DFT results

ScGa2 (No. 63); HSE06 (remark: doubtful: it includes the strain energy of another functional's geometry); formation energy from the elements -0.48 eV atom⁻¹
oxammite (C2H10N2O5), at 2 GPa; HSE06+D3(BJ) (remark: doubtful); m_h* (harmonic average over directions) 4.255 m₀
LaYbH2O4 (No. 6), biaxially strained by -2.4% in the (100) plane; TASK; onset of the high-absorption region (α ≥ 10/μm) 6.721 eV; 589 nm reflectivity 8.132 %; refractive index at 589 nm 1.798; extinction coefficient at 589 nm 0.000; refractive index at 193 nm 2.226; extinction coefficient at 193 nm 0.038
Sn2HgSeTe2 (I4/mmm); SevenNet-l3i5 (machine-learned potential); bulk modulus B_0 24 GPa
Ba2UMnS6 (No. 225); HSE06; theoretical band gap 1.28 eV
WSn2S4Se2 (No. 12); r2SCAN+rVV10 (remark: doubtful: it includes the strain energy of another functional's geometry); formation energy from the elements -0.43 eV atom⁻¹
Ba2AgCuTe2F2 (No. 115); LDA; m_h* (harmonic average over directions) 0.470 m₀
Ag3BiGa2Se6 (I-4), on the lattice of Ag3InGa2Se6; HSE06; theoretical band gap 1.67 eV
Ag2AlBiO4 (No. 10); PBEsol; formation energy from the elements -1.26 eV atom⁻¹
ZrPo (No. 194); PBEsol; mean atomic volume 25.4 A^3/atom [experiment: volume 24.30 Å³/atom (diffraction)]
CSe (No. 198); r2SCAN+rVV10; mean atomic volume 28.4 A^3/atom
C2H4O2SSe (No. 7), at 4.5 GPa; rVV10; electron effective mass m* 0.81 m₀
Ru8Ga (I4/mmm), on the lattice of Co8Ga; r2SCAN; mean nearest-neighbour distance 2.477 angstrom; average distance from the Ru site to its 12 nearest neighbors 2.503 angstrom
NiCuAl2 (No. 67), in the unit cell of IrCuAl2; HSEsol+SOC; theoretical band gap 0.00 eV
SrCr2O5 (No. 11); r2SCAN (remark: doubtful); m_h* (harmonic average over directions) 1.690 m₀
Zr8Co6PdPt (No. 10); r2SCAN; mean atomic volume 17.2 A^3/atom